First-principles data

α-lead(II) oxide by HSE06 hybrid DFT => theoretical minimum direct band gap 3.245 eV; vs lab value: smallest direct gap = 2.84 eV (300 K, optical absorption)